Computed values

| Crystal | Symmetry | System | experimental value | Theory | Remark | Result |
|---|---|---|---|---|---|---|
| AuCdGa4 | Pmn21 | - | - | PET-OMat-S (machine-learned potential) | - | volume per atom 20 Å³/atom |
| iron platinum | Imm2, no. 44 | sheared by +1.8% between the [100] and [010] axes | unstrained FePt (L1_0, P4/mmm): saturation moment per atom = 1.7 μB (approximate value, magnetometry) | DFT (PBEsol) | - | magnetic moment per atom 1.6 μB/atom |
| In6Se7 | P21/m | +0.8% uniaxial strain along [010] | - | DFT (PBEsol) | - | strain energy 0.289 meV/atom; uniaxial stress (tension positive) 0.467 GPa |
| β-tetrabromosilane | - | +1.5% [001] uniaxial strain | unstrained SiBr4 (P21/c): volume = 33.91 Å³/atom (147 K, diffraction) | r2SCAN+D3(BJ) | - | volume per atom 34 Å³/atom |
| FH2In | P4/mmm, no. 123 | -1.5% [001] uniaxial strain | - | DFT (PBEsol) | - | calculated band gap E_g 0.0 eV |
| CNb2O | R-3m, no. 166 | - | - | DFT (PBEsol) | - | volume per atom 11 Å³/atom |
| CuHgO4Pb2 | P4/mmm, no. 123 | - | - | DFT (r2SCAN) | - | DOS within ~0.2 eV of E_F 0.101 states/eV per atom |
| MnMoN2 | P63/mmc, no. 194 | - | - | DFT (r2SCAN) | - | DOS within ~0.2 eV of E_F 0.312 states/eV per atom; largest on-site spin moment 2.602 μ_B |
| NiW2 | Fm-3m, no. 225 | - | - | DFT (r2SCAN) | - | DOS within ~0.2 eV of E_F 1.169 states/eV per atom |
| TiV2NbO8 | Cmm2 | - | - | SevenNet-0 (machine-learned potential) | without LO-TO splitting | highest optical phonon frequency at Γ 733 cm^-1 |
| Al3Co2Rh | P4/mmm, no. 123 | - | - | DFT (PBE) | - | formation enthalpy -0.8 eV per atom |
| praseodymium cuprate | I4/mmm, no. 139 | -2% [100] uniaxial strain | unstrained Pr2CuO4 (I4/mmm): volume = 13.69 Å³/atom (diffraction) | DFT (PBEsol) | - | volume per atom 13 Å³/atom |
| As2GaSc | R-3m, no. 166 | - | - | PET-MAD-S 1.6 (machine-learned potential) | - | VRH shear modulus G 23.69 GPa; E_Hill 65.25 GPa; c11 134.7 GPa; c12 66.90 GPa; c13 59.83 GPa; c33 155.4 GPa |
| Pd3Pt3Sb2 | I-4m2, no. 119 | - | - | MACE-MPA-0 (machine-learned potential) | - | VRH shear modulus G 31.95 GPa; E_Hill 90.16 GPa; c11 205.3 GPa; c12 150.2 GPa; c13 154.9 GPa; c33 189.7 GPa |
| As4Ge3 | I-43d, no. 220 | (001) in-plane biaxial strain of -0.8% | - | DFT (PBEsol) | - | volume per atom 22 Å³/atom |
| cubic gallium(III) phosphide | - | - | smallest direct gap = 2.76 eV (E0 transition) | HSE06@PBE | - | calculated E_g^dir 2.779 eV |